First-principles data

Compound; Symmetry; Case; experiment; Functional; Remark; Result
delafossite copper indium oxide; -; ε_biax = +2% in the (0001) plane; unstrained CuInO2 (R-3m): volume 13.60 Å³/atom (diffraction); PET-OMat-S+D3(BJ) (machine-learned potential); -; mean atomic volume 14 Å3/atom
Ge5S3Se7; Cm; -; -; optB86b-vdW; doubtful: it includes the strain energy of another functional's geometry; formation energy from the elements -0.2 eV atom⁻¹
orthorhombic Ni2InSb; Pmn2_1, No. 31; uniaxially strained by -0.75% along [010]; -; GGA-PBE; -; density of states N(E) averaged over approximately E_F ± 0.2 eV 0.373 states/eV per atom
hexagonal Ni3Pd; P-6m2, No. 187; -; -; GGA-PBEsol; -; "density of states N(E) averaged over approximately E_F ± 0.2 eV 2.001 states/eV per atom; mean Fermi velocity ⟨v_F⟩ 1.994 10⁵ m/s; spin polarisation in the vicinity of the Fermi level -81.23 %; maximum local spin moment 0.769 μ_B"
trigonal Al4TeSe2S; P3m1, No. 156; ε_biax = -1.5% in the (0001) plane; -; PBE+D3(BJ); -; calculated E_g (direct) 1.304 eV
trigonal Zn2STe; P3m1, No. 156; ε_biax = -1.5% in the (11-20) plane; -; HSE06@PBE; -; calculated E_g (direct) 1.060 eV
alpha-iron(III) fluoride; -; [11-20], [1-100] shear strain component = +3.38%; unstrained FeF3 (rhombohedral, R-3c): ordered moment 4.45 μB (for Fe, neutron diffraction); r²SCAN; -; "maximum local spin moment 4.211 μ_B; E_strained − E_unstrained 2.108 meV/atom; shear stress component 1.585 GPa"
α-germanium; -; -; Knoop hardness 800 kgf/mm² (diamond, 298 K), longitudinal speed of sound 5.18 km/s (293 K), transverse speed of sound 3.18 km/s (298 K, quasi-isotropic), Debye temperature 370 K (diamond structure, approximate value); DFT-LDA; -; "empirical-model Hv 7.554 GPa; longitudinal sound velocity v_l (polycrystalline) 5.042 km s⁻¹; polycrystalline transverse sound velocity 3.037 km s⁻¹; elastic Debye temperature θ_D 355.6 K"
trigonal SnSiC2; P3m1, No. 156; fixed PbSiC2 cell; -; GGA-PBEsol; -; "hole effective mass (harmonic mean over directions) 0.408 m_e; Hill-averaged shear modulus G_H 108.0 GPa; E_VRH 250.4 GPa; elastic stiffness c11 279.5 GPa; elastic stiffness c12 58.32 GPa"
cubic Rb2PtH6; Fm-3m, No. 225; -; -; r²SCAN; -; "Hill-averaged shear modulus G_H 7.71 GPa; E_VRH 19.95 GPa; elastic stiffness c11 25.85 GPa; elastic stiffness c12 11.25 GPa; elastic stiffness c44 7.99 GPa"
hexagonal Ba3Mn2MoO9; P6_3/mmc, No. 194; -; -; PBE+U; -; formation energy from the elements -2.6 eV atom⁻¹
wurtzite gallium nitride; P6_3mc, No. 186; -; density 6.1 g/cm³ (hexagonal, 293 K), a = 3.189, c = 5.186 Å (hexagonal); GGA-PBE; -; "D_calc 5.909 g/cm³; average distance from each atom to its closest neighbor 1.968 Å; lattice parameter along the a axis 3.219 Å; lattice parameter c 5.244 Å; average of the 4 shortest interatomic distances from the Ga site 1.970 Å"
monoclinic Mg2CdO3; C2/m, No. 12; -; -; GGA-PBEsol; -; "lattice parameter along the a axis 13.59 Å; b 3.096 Å; lattice parameter c 6.262 Å; D_calc 5.425 g/cm³; average distance from each atom to its closest neighbor 2.128 Å; interaxial angle β in the conventional cell 103.8 deg"
orthorhombic MnFeNi; Imm2, No. 44; ε_biax = -1.2% in the (001) plane; -; MEAM (force field); -; mean atomic volume 12 Å3/atom
monoclinic CuSbSe2O8; Pm, No. 6; -; -; GGA-PBEsol; doubtful: the gap is so narrow that the bands may be inverted; hole effective mass (harmonic mean over directions) 0.942 m_e
triclinic YInGeSiO7; P1, No. 1; ε_biax = +1% in the (001) plane; -; GGA-PBE; -; "lattice parameter along the a axis 4.913 Å; b 5.676 Å; lattice parameter c 5.648 Å; D_calc 4.655 g/cm³; average distance from each atom to its closest neighbor 1.792 Å; shortest Ge–X distance (X in the first shell) 1.758 Å"